First-principles data

Within r2SCAN+D3(BJ)-ATM, Li2O (lithia) (P4_2/mnm) (under biaxial strain of -1.2% in the (110) plane) is found to have a volume of 9.0 Å³ per atom. Experiment gives unstrained Li2O (Fm-3m) a volume of 8.26 Å³/atom (diffraction).
HfNbPd4 (Pmmm) was studied in DFT-LDA, where its theoretical band gap equals 0.00 eV.